Simulation summary

Crystal & Symmetry & expt. & Functional & V/N [Å³ per atom] \\
\hline
hexagonal diamond Si & P63/mmc & Si (Fd-3m): volume 20.02 Å³/atom (298 K, diffraction) & MACE-MPA-0 (machine-learned potential) & 21 \\
anti-NiAs-type niobium nitride & - & volume 10.55 Å³/atom (diffraction) & PET-OMAD-S (machine-learned potential) & 10 \\
AlGaScN3 & Imm2, orthorhombic & - & DFT-PBE & 10 \\
orthorhombic cesium lead bromide & - & volume 39.83 Å³/atom (diffraction) & PET-OMat-S (machine-learned potential) & 41 \\
ordered Mg0.5Cd0.5Te & P3m1, trigonal & - & PET-OMat-S (machine-learned potential) & 35 \\
aluminum chloride & Pm-3m, cubic & AlCl3 (C2/m): volume 22.09 Å³/atom (diffraction) & DFT-r2SCAN & 25 \\
NbRuO4 & Cmmm, orthorhombic & - & DFT-PBEsol & 11 \\
SnZn2GeO6 & Ima2, orthorhombic & - & rigid-ion Morse (force field) & 15 \\
Mg4KAsO3 & P-6m2, hexagonal & - & SevenNet-0 (machine-learned potential) & 19 \\
InSe & Pnnm & - & DFT-PBEsol & 26 \\
Sb2AsNF & C2/m & - & revPBE+D3(BJ) & 19 \\
Rh3LuB2 & P6/mmm, hexagonal & - & SevenNet-0 (machine-learned potential) & 13 \\